crystal  space group  system  measured  functional  volume [Å³ per atom]
B31 NiSi  -  pressurized to 1.5 GPa  NiSi (Pnma) at ambient pressure: volume = 12.10 Å³/atom (diffraction)  PBEsol  11.7
Ca₂ZrTiO₆  P4/mmm  -  -  PBEsol  12.6
ordered In₀.₇₅Ga₀.₂₅N  R3m  -  -  PET-OMat-S (machine-learned potential)  15.0
ordered Ga₀.₅In₀.₅P  P3m1  -  -  GFN1-xTB (tight binding)  24.1